DFT results

Task: estimate the PBE+D3(BJ) result for a 2D sheet of MoS3Se3W2 (No. 8) (2 ML).
Answer: calculated minimum direct band gap 1.432 eV

Task: estimate the rev-vdW-DF2 result for a 2D sheet of HfSe8TiZr2 (No. 10) (1 ML) (remark: doubtful: the gap is so narrow that the bands may be crossed or inverted).
Answer: calculated minimum direct band gap 0.110 eV

Q: What does PBE give for a (110) slab of Li3Sb (No. 225) (9.3 Å thick layer)?
A: The calculated minimum direct band gap is 0.912 eV.
When Li3Sb (Fm-3m) is measured, the smallest direct gap is 3.1 eV (film, optical).

Task: estimate the LDA result for a (100) slab of ordered Mg0.5Cd0.5F2 (No. 65) (3.5 Å thick layer).
Answer: calculated minimum direct band gap 2.864 eV

Task: estimate the HSE06@PBE result for a (11-20) slab of HgSSeZn (No. 156) (6.1 Å thick layer).
Answer: calculated minimum direct band gap 2.550 eV

Q: What does HSE06@PBE give for GeSiN2O (P21)?
A: The calculated minimum direct band gap is 5.400 eV.

Q: What does LDA give for a (110) slab of chalcopyrite CuInSe2 (6.2 Å thick layer)?
A: The calculated minimum direct band gap is 0.849 eV.
Measurements on bulk CuInSe2 (chalcopyrite, I-42d) find a band gap of 1.04 eV (single crystal, 300 K, spectroscopic ellipsometry).

Task: estimate the PBE0@PBE result for a (001) slab of BrCl2K3 (No. 71) (20.7 Å thick layer).
Answer: calculated minimum direct band gap 6.204 eV

Task: estimate the LDA result for a (10-10) slab of wurtzite BP (16.6 Å thick layer).
Answer: calculated minimum direct band gap 1.335 eV
Experiment gives BP (F-43m) a smallest direct gap of 4.25 eV (film, photo- and electroreflectance).

Q: What does PBE+D3(BJ) give for a (001) slab of LiS2Sb (No. 15) (5.5 Å thick layer)?
A: The calculated minimum direct band gap is 0.709 eV.

Q: What does HSE06@PBE give for a (100) slab of O4SiZr (No. 119) (7.4 Å thick layer)?
A: The calculated minimum direct band gap is 5.348 eV.

Q: What does r²SCAN+D3(BJ)-ATM+SOC give for the (100) surface of matlockite-type SrFCl (P4/nmm) (8.3 Å film)?
A: The calculated minimum direct band gap is 5.939 eV.

Q: What does HSE06@PBE give for a (100) slab of monoclinic AlGaO3 (No. 12) (15.7 Å thick layer)?
A: The calculated minimum direct band gap is 4.234 eV.
Experiment gives AlGaO3 (alloy, R-3c) a band gap of 6.45 eV (film, XPS energy-loss onset).

Q: What does PBEsol+D3(BJ) give for a 2D sheet of CaCdCl4 (No. 12) (1 ML)?
A: The calculated minimum direct band gap is 4.072 eV.

Q: What does PBEsol+D3(BJ) give for a 2D sheet of ordered InSe0.5S0.5 (No. 8) (3 ML)?
A: The calculated minimum direct band gap is 1.697 eV.

Q: What does HSE06@PBE give for ordered Ge0.5Si0.5O2 (No. 14)?
A: The calculated minimum direct band gap is 4.556 eV.

Q: What does PBE give for Al2AsGa3P4 (No. 160)?
A: The calculated minimum direct band gap is 1.333 eV.

Task: estimate the r2SCAN result for a (11-20) slab of ordered Cd0.5Zn0.5O (No. 160) (6.9 Å thick layer).
Answer: calculated minimum direct band gap 1.165 eV

Task: estimate the PBE0@PBE result for a (001)-oriented film of GeO2 (ca. 11 Å thick, outermost oxygen exchanged for sulfur).
Answer: calculated minimum direct band gap 3.558 eV

Task: estimate the LDA result for a (010) slab of Cd2STe2Zn (No. 8) (8.8 Å thick layer).
Answer: calculated minimum direct band gap 1.420 eV

Task: estimate the PBE+D3(BJ) result for BiSbSeTe2 (No. 160).
Answer: calculated minimum direct band gap 0.177 eV

Q: What does HSE03 give for InBNP (P3m1)?
A: The calculated minimum direct band gap is 0.421 eV.

Task: estimate the LDA result for a (11-20) slab of Cd2ClP (No. 156) (4.3 Å thick layer).
Answer: calculated minimum direct band gap 2.099 eV

Q: What does HSE06@PBE give for a (11-20) slab of hexagonal Li3P (10.6 Å thick layer)?
A: The calculated minimum direct band gap is 1.619 eV.

Q: What does HSE03 give for a 2D sheet of orthorhombic GeSe (3 ML)?
A: The calculated minimum direct band gap is 1.270 eV.
Experiment gives GeSe (Pnma) a smallest direct gap of 1.52 eV (nanostructure, 4 layers, diffuse reflectance).

Q: What does PBE0@PBE give for InGa5Te6 (Cm)?
A: The calculated minimum direct band gap is 1.795 eV.

Q: What does HSE06@PBE give for a (110) slab of NbRuSb half-Heusler (8.7 Å thick layer)?
A: The calculated minimum direct band gap is 0.610 eV.

Q: What does HSE06 give for As2Se3 (No. 14)?
A: The calculated minimum direct band gap is 1.788 eV.
Measurements on As2Se3 (phase not stated) find a smallest direct gap of 2.0 eV (single crystal, 300 K, optical absorption).

Task: estimate the WC result for rutile HfO2 (No. 136).
Answer: calculated minimum direct band gap 3.899 eV
Measurements on HfO2 (phase not stated) find a smallest direct gap of 5.9 eV.

Task: estimate the HSE06@PBE result for ordered Cd0.5Zn0.5Te (No. 156).
Answer: calculated minimum direct band gap 1.388 eV

Task: estimate the r²SCAN+D3(BJ) result for a 2D sheet of ordered In0.5Ga0.5S (No. 186) (1 ML).
Answer: calculated minimum direct band gap 2.526 eV

Task: estimate the HSE06@PBE result for a (100) slab of PbFCl-type ClLaO (4.1 Å thick layer) (remark: doubtful).
Answer: calculated minimum direct band gap 7.076 eV